{"formula": "GaCu₂Ba", "sg": "R3̄m, No. 166", "case": "(112̄0) surface plane, 4.3 Å slab", "xc": "DFT-PBE", "workfunction [eV]": 2.89}
{"formula": "ordered CdS₀.₅Se₀.₅", "sg": "R3̄m, No. 166", "case": "(112̄0) surface plane, 5.9 Å slab", "xc": "DFT-r2SCAN", "workfunction [eV]": 5.03}
{"formula": "TiSSe", "case": "substitutional Br on the Se site (Br_Se) in a sheet, 8.33% Br-doped", "xc": "DFT-PBEsol", "remark": "doubtful", "workfunction [eV]": 5.26}
{"formula": "Sn₄Pt", "sg": "Ccce, No. 68", "case": "(001) surface plane, 13.1 Å slab", "xc": "DFT-PBE", "workfunction [eV]": 4.20, "experimental value": "Sn4Pt (orthorhombic Sn4Pt, Ccce): work function = 4.7 eV (film, (010) face, photoemission secondary electron cut-off)"}